We ran DFT (LDA) on Fe2CoNi (Pmmm, No. 47) ((001) plane strained biaxially by -1%) and found that its DOS near EF (about ±0.2 eV) is 1.621 states/eV per atom, its mean Fermi velocity ⟨vF⟩ is 2.039 10⁵ m/s, its spin polarisation in the vicinity of the Fermi level is 33.50 %, its largest atomic spin magnetic moment is 1.643 μ_B, its strain energy Es is 3.636 meV per atom and its mean in-plane normal stress in the tension-positive convention is -5.681 GPa.
We ran DFT (LDA) on alpha-Sn (Fd-3m) and found that its νH is 0.249, its hardness (Vickers, empirical estimate) is 4.156 GPa, its vL (polycrystal) is 3.712 km s⁻¹, its transverse elastic wave velocity in the polycrystal is 2.145 km s⁻¹ and its θD from the mean sound velocity is 221.1 K. When it is measured, the Debye temperature is 210 K (gray, calorimetric, low-temperature limit). When Sn (I41/amd) is measured, the Poisson's ratio is 0.36, the Vickers hardness is 5 kgf/mm², the longitudinal speed of sound is 3.32 km/s (polycrystal, 295 K) and the transverse speed of sound is 1.67 km/s (polycrystal, 295 K).
We ran DFT-PBEsol on Cu2GaAlO4 (P-3m1, No. 164) (-3% biaxial strain in (0001), no Poisson relaxation) and found that its electron effective mass m* is 0.56 m₀.
We ran revPBE on PdAu (R-3m, No. 166) ((10-10) plane strained biaxially by +3.6%) and found that its DOS near EF (about ±0.2 eV) is 0.628 states/eV per atom and its mean Fermi velocity ⟨vF⟩ is 5.247 10⁵ m/s.
When LaSiGeTaO8 (I-4m2, No. 119) ((100) plane strained biaxially by +1.5%) is calculated with HSE06@PBE, the calculated bandgap energy is 4.8 eV.
We ran rVV10 on Ge2Al2Te5 (P-3m1, No. 164) (in the Ge2Ga2Te5 lattice) and found that its mean NN distance is 2.907 Å and its average Al-site bond length (3 nearest neighbors) is 2.771 Å.
When Cs2SnPCl (P-6m2, No. 187) is calculated with DFT (LDA), the DOS near EF (about ±0.2 eV) is 0.489 states/eV per atom.
When Sc2GaN3 (P4/mmm, No. 123) is calculated with HSEsol, the calculated minimum direct energy gap is 1.181 eV.
When MgInAlO4 (R3m, No. 160) is calculated with DFT-PBEsol, the calculated bandgap energy is 2.4 eV.
We ran PBE+U on Li3Cr3NiO8 (R-3m, No. 166) and found that its unit cell dimension a is 5.867 Å and its lattice parameter c is 14.48 Å.
When SbB5N6 (P-6m2) is calculated with DFT (LDA), the DOS near EF (about ±0.4 eV) is 0.156 states/eV per atom.
When Cu2ZrWO6 (R-3, No. 148) is calculated with DFT-PBEsol, the V/N is 11 Å³/atom.
We ran DFT (LDA) on Sn4Ge7Si (P3m1) (-0.8% biaxial strain in the (0001) plane) (remark: doubtful) and found that its strain energy Es is 1.560 meV per atom.
We ran DFT-PBEsol on Sn2PbSiGe4 (Pm, No. 6) and found that its DOS near EF (about ±0.2 eV) is 0.088 states/eV per atom.
When a sheet of TaSnSe4 (+1.5% uniaxial strain along a shortest lattice vector) is calculated with DFT-PBEsol, the unit cell dimension a is 3.668 Å, the length of lattice vector b is 6.696 Å, the mean NN distance is 2.608 Å, the distance between the outermost atomic planes is 3.109 Å, the shortest Ta nearest-neighbour distance is 2.567 Å and the first-shell Ta bond distance (max.) is 2.606 Å.
We ran EAM (force field) on L10 AuAg (P4/mmm) and found that its energy relative to the ordered R-3m structure is 10.98 meV per atom.
We ran SCAN on InLi3O2 (Cmme, No. 67) and found that its DOS near EF (about ±0.4 eV) is 0.147 states/eV per atom.
We ran DFT-PBEsol on Ti4CN3 (C2/m, No. 12) and found that its V/N is 9 Å³/atom.
We ran DFT-PBE on Ta2NbSi6 (C222) and found that its first-shell Nb bond distance (max.) is 2.840 Å.
We ran HSE06@PBE on CaZnO2 (R-3m) and found that its calculated bandgap energy is 4.6 eV.
We ran DFT-PBEsol on C11b NbSi2 (I4/mmm) and found that its DOS near EF (about ±0.2 eV) is 0.312 states/eV per atom and its mean Fermi velocity ⟨vF⟩ is 6.723 10⁵ m/s.
We ran DFT-PBE on wurtzite CdS (P63mc) (+1.5% biaxial strain in the (0001) plane, other dimensions held) (remark: without LO-TO splitting) and found that its ω_max(Γ) is 270 cm-1. As measured, CdS (F-43m) has a highest zone-centre phonon of 246 cm⁻¹ (film, 4.1 nm, 100 K, in situ resonant Raman).
We ran revPBE on GaCN2 (P63/mmc, No. 194) (remark: doubtful: it includes the strain energy of another functional's geometry) and found that its E_f is 0.3 eV per atom.
When ScAlO3 (C2/m, No. 12) is calculated with DFT-PBEsol, the electron effective mass m* is 1.32 m₀.